Calculated properties

Formula & Symmetry & Theory & Result & observed \\
\hline
Tl$_6$GeAsO$_8$ & P3 & the learned potential PET-MAD, at its own relaxed structure and not DFT's & relaxed volume (MLIP only) 20.25 Å³/atom; formation energy ΔE$_f$ predicted by a machine-learned interatomic potential (MLIP) for its own relaxed structure -1.146 eV per atom; E$_{hull}$ (ML potential only, no DFT relaxation) 49 meV atom⁻¹ & - \\
Hf$_5$Os$_4$Ir & P4/mmm & DFT (PBE) & volume per atom 17 Å³/atom & - \\
RbAgNi2F6 & P4/mmm & r²SCAN+U & calculated bandgap energy 3.6 eV & - \\
tetragonal strontium magnesium molybdate & - & GW (G0W0 from r²SCAN) & calculated bandgap energy 4.0 eV & band gap = 2.7 eV (powder, diffuse reflectance) \\
CaCu2Ge & P63/mmc & DFT (r2SCAN) & volume per atom 18 Å³/atom & - \\
lithium tungsten oxide & Fd-3m & G0W0 with the Bethe-Salpeter equation (from r²SCAN) & calculated G0W0+BSE optical gap 5.47 eV; lowest direct exciton energy (G0W0+BSE) 5.47 eV; calculated exciton binding energy E$_b$ accounted for in the optical band gap 2.12 eV & Li2WO4 (R-3): optical gap = 4.1 eV (direct allowed Tauc fit, UV-Vis Kubelka-Munk Tauc plot) \\
AgCuS & Cmcm & DFT (r2SCAN) & magnetic moment per atom 0.0 μB per atom & - \\
Li$_2$ScCu$_2$Al & P3m1 & DFT (PBE) & enthalpy of formation -0.2 eV per atom & - \\
LaCuSb2 & P4/nmm & DFT (PBE) & magnetic moment per atom 0.0 μB per atom & - \\
YPtCu4 & F-43m & DFT (r2SCAN) & density ρ 10.42 g/cm^3; E$_{coh}$ per atom 4.64 eV per atom; Fermi-level density of states 0.67 per eV per atom & - \\
Li5AuBi2 & I-42d & r²SCAN+rVV10 & G-modulus 17.7 GPa; Young's modulus (Y) 45.5 GPa & - \\
SrMgSbH & P3m1 & hybrid DFT (HSE06) & enthalpy of formation -0.8 eV per atom & - \\
Sr$_2$TeBr$_2$ & P-3m1 & r²SCAN+rVV10 & calculated bandgap energy 3.3 eV & - \\
LiOs$_2$O$_6$ & P4$_2$/mnm & DFT (r2SCAN) & enthalpy of formation -1.3 eV per atom & - \\
NaSbSe2 & Cc & DFT (r2SCAN) & density ρ 4.44 g/cm^3; energy above the lowest-energy combination of other phases 12 meV atom⁻¹; E$_{coh}$ per atom 2.91 eV per atom & NaSbSe2 (β, NaCl type, high-temperature modification, Fm-3m): density = 4.68 g/cm³ (directly measured, not X-ray density) \\
NbSe$_2$I$_2$ & P-1 & r²SCAN+rVV10 & density ρ 5.53 g/cm^3; energy above the lowest-energy combination of other phases -27 meV atom⁻¹; E$_{coh}$ per atom 3.69 eV per atom & - \\
KCo$_2$S$_2$ & I4/mmm & DFT (r2SCAN) & volume per atom 18 Å³/atom & - \\
Li$_3$La$_3$Sb$_4$ & I-43d & DFT (r2SCAN) & calculated bandgap energy 0.5 eV & - \\
Na$_4$IrO$_4$ & I4/m & DFT (r2SCAN) & density ρ 4.87 g/cm^3; E$_{coh}$ per atom 3.97 eV per atom & - \\
FeAl$_3$O$_6$ & R3 & r²SCAN+U & site magnetic moment (max.) 3.94 μ_B; spontaneous magnetization 0.00 T; energy of the lowest non-ferromagnetic order relative to the ferromagnetic state -84 meV per magnetic atom & - \\
ordered CoSe$_{1.5}$S$_{0.5}$ & R-3 & DFT (r2SCAN) & site magnetic moment (max.) 1.21 μ_B; spontaneous magnetization 0.24 T; modulus of the electron spin polarization P(E$_F$) 100 %; energy of the lowest non-ferromagnetic order relative to the ferromagnetic state 71 meV per magnetic atom & - \\
VMoSi$_4$ & P4/mmm & DFT (r2SCAN) & G-modulus 175 GPa; Young's modulus (Y) 409 GPa & - \\
NiFeO(AsO$_4$) & C2/m & r²SCAN+U & enthalpy of formation -1.5 eV per atom & - \\
CsCa(OH)$_3$ & P1 & r²SCAN+rVV10 & magnetic moment per atom 0.0 μB per atom & - \\